Simulation summary

## CsCl-type CsBr (Pm-3m, #221), under 2 GPa pressure
SCAN results
volume: 36.3 A^3/atom

## CrFeHgZn (P4mm, #99), under 8 GPa pressure
PBEsol results
remark: not the ground state
average DOS within approximately ±0.2 eV of the Fermi level: 0.842 states/eV per atom
mean carrier speed at the Fermi energy: 2.021 10⁵ m/s
spin polarization P close to the Fermi level: -45.43 %
largest on-site spin moment: 2.863 μ_B

## rhombohedral BiFeO3 (R3c, #161), uniaxially strained by +3% along [0001], zero transverse strain
r2SCAN results
remark: not the ground state
magnetization M: 1.00 μB/atom
measured: BiFeO3 (perovskite): saturation moment per atom 0.01 μB (in a saturating field, 5 K, weak ferromagnetism of canted antiferromagnet, epitaxial film, SQUID magnetometry)

## Cd2Hg6S7Se (Cm)
Stillinger-Weber (force field) results
arithmetic mean of the Voigt and Reuss shear moduli: 27.08 GPa
Hill-averaged Young's modulus: 71.23 GPa
polycrystalline Poisson's ratio ν (Hill average): 0.315
aggregate compressional wave velocity V_P: 3.768 km s⁻¹
v_t (polycrystal): 1.956 km s⁻¹
elastic Debye temperature θ_D: 221.8 K

## Si2GeSn (P-6m2, #187), biaxially strained by -1.2% in the (0001) plane
PBEsol results
lattice strain perpendicular to the (0001) planes: 0.540 %

## CdGeI4 (Pm), -0.75% uniaxial strain along [010]
PBE+D3(BJ) results
d_max from I to its first coordination shell: 3.017 angstrom
average transverse strain: 0.213 %

## LiAgTaNbO6 (R3, #146), uniaxial [1-100] strain of -1%
PBEsol results
energy difference ΔE with respect to the unstrained lattice: 0.661 meV per atom
uniaxial stress (tension positive): -1.614 GPa

## 2H-WS2 (P63/mmc), -2.25% uniaxial strain along [11-20], other dimensions held
HSE06@PBE results
theoretical E_g^dir: 2.454 eV
measured: WS2 (P63/mmc): smallest direct gap 1.97 eV (roughly, as the A exciton's energy, at an unstated temperature, by spectroscopic ellipsometry, on exfoliated multilayer flakes)

## InGaS2, 2D form
PBE results
electron band mass: 0.22 m_e

## WFe2Al (I4/mmm, #139)
PBE results
volumetric mass density: 10.52 g/cm3
average distance from each atom to its closest neighbor: 2.548 angstrom
lattice parameter along the a axis: 4.205 angstrom
cell length c: 5.757 angstrom
W-site bond length averaged over the 8 nearest neighbours: 2.548 angstrom

## TaNbRu2 (P4/mmm), +0.75% biaxial strain in the (001) plane
PBEsol results
lattice strain perpendicular to the (001) planes: -0.925 %

## Zr3Ti4N7 (C2/m, #12), uniaxial [001] strain of -0.8%
PBEsol results
average DOS within approximately ±0.4 eV of the Fermi level: 0.397 states/eV per atom
energy difference ΔE with respect to the unstrained lattice: 1.031 meV per atom
uniaxial stress (tension positive): -3.885 GPa

## cubic SnP
PET-OMAD-S (machine-learned potential) results
volume: 20.9 A^3/atom

## LuV2Zn9 (I41/amd, #141)
PBE results
volume: 16.1 A^3/atom

## CdZnS2 (P3m1, #156)
r2SCAN results
volume: 22.4 A^3/atom

## TaNbN2 (P-6m2), +4.5% uniaxial strain along [11-20], other dimensions held
PET-OMat-S (machine-learned potential) results
energy difference ΔE with respect to the unstrained lattice: 38.44 meV per atom
uniaxial stress (tension positive): 23.66 GPa

## W3S4Se2, 2D form
HSE06 results
remark: doubtful
ionisation energy: 5.63 eV

## alpha-CaF2
GW (G₀W₀@LDA) results
theoretical E_g^dir: 11.04 eV
measured: smallest direct gap 11.7 eV (fluorite, single crystal, Γ15-Γ1 interband transition, above exciton peak, reflection spectra)

## Sc3BSn (Pm-3m, #221), lattice parameters set to Sc3BPb values
PBE results
remark: without LO-TO splitting
ω_max(Γ): 465 cm⁻¹

## ScSbSeTe2, 2D form, lattice parameters set to AsSbSeTe2 values
LDA results
ionisation energy: 5.36 eV

## Ta2O5 (Cmmm, #65)
PET-MAD-S 1.6 (machine-learned potential) results
volume: 13.8 A^3/atom
measured: Ta2O5 (Pmmm): volume 12.73 Å³/atom (diffraction)

## NbRu (Cmmm, #65)
PBE+SOC results
average DOS within approximately ±0.2 eV of the Fermi level: 1.287 states/eV per atom
mean carrier speed at the Fermi energy: 4.444 10⁵ m/s
relative energy E_rel vs. the CsCl-type polymorph: 91.55 meV per atom

## HgZnSiS4 (I-4, #82)
MS2 results
theoretical band-gap energy: 2.04 eV

## AlSn (P-6m2, #187), uniaxially strained by -4.5% along [0001], zero transverse strain
PBE results
remark: without LO-TO splitting
ω_max(Γ): 240 cm⁻¹

## Zr2SiC3 (Cm, #8)
PBEsol results
volumetric mass density: 5.667 g/cm3
average distance from each atom to its closest neighbor: 1.870 angstrom
lattice parameter along the a axis: 10.63 angstrom
unit-cell edge length b: 2.947 angstrom
cell length c: 5.282 angstrom
β angle of the conventional unit cell: 119.2 degrees

## pyrite-type RuTe2
PBEsol results
remark: doubtful: the gap is so narrow that the bands may be crossed or inverted
theoretical E_g^dir: 0.313 eV

## GdFeO3-type SrRuO3, biaxially strained by +2.4% in the (100) plane
PET-OMat-S (machine-learned potential) results
energy difference ΔE with respect to the unstrained lattice: 11.47 meV per atom
mean in-plane stress (negative in compression): 5.918 GPa

## AlB5N4Sb2 (Cm, #8)
PBEsol results
average distance from the Sb site to the atoms in its nearest-neighbour shell: 2.444 angstrom

## rhombohedral Sb (R-3m), +1.5% uniaxial strain along [0001]
r2SCAN results
remark: without LO-TO splitting
ω_max(Γ): 160 cm⁻¹
measured: unstrained Sb (rhombohedral beta-phase (grey arsenic type), R-3m): highest zone-centre phonon 149.2 cm⁻¹ (Raman spectroscopy)

## InGaSe2 (I222, #23), uniaxially strained by +1% along [010], zero transverse strain
PBEsol results
energy difference ΔE with respect to the unstrained lattice: 0.278 meV per atom
uniaxial stress (tension positive): 0.476 GPa

## L10 PtFe (P4/mmm)
r2SCAN results
remark: not the ground state
average DOS within approximately ±0.4 eV of the Fermi level: 0.619 states/eV per atom
largest on-site spin moment: 3.265 μ_B
measured: ordered moment 2.8 μB (for Fe, by neutron diffraction, on a bulk sample)

## AlB3N4 (P-6m2)
rev-vdW-DF2 results
electron band mass: 0.69 m_e